[PBE] Pt5InSi (space group P4/mmm) (remark: without LO-TO splitting): top zone-centre optical mode = 351 cm^-1
[PET-OMAD-S (machine-learned potential)] delafossite CuRhO2 (space group R-3m), +3.6% biaxial strain in the (0001) plane, other dimensions held: strain energy per atom = 27.77 meV atom⁻¹, average in-plane stress (σxx + σyy)/2 (tensile > 0) = 10.03 GPa
[PBEsol] KLaTi2O6 (space group I-42m): V/N = 11.8 Å3/atom
[PBEsol] hcp Cd, -3% isotropic strain within the (10-10) plane: V/N = 21.0 Å3/atom [measured: unstrained Cd (P63/mmc): volume = 21.59 Å³/atom (diffraction)]
[LDA] Mg3CTe (space group Pm-3m): V/N = 17.2 Å3/atom
[PBE] Na2Pb2Cl3I3 (space group P-4m2), at 0.5 GPa: V/N = 41.5 Å3/atom
[PBEsol] CoZrNi2Si4 (space group Pm), keeping the CoPtNi2Si4 lattice: density of states N(E) averaged over approximately EF ± 0.2 eV = 0.373 states/eV per atom
[LDA] Ti6Ni7Ga16 (space group Fm-3m), at 3 GPa: density of states N(E) averaged over approximately EF ± 0.4 eV = 0.429 states/eV per atom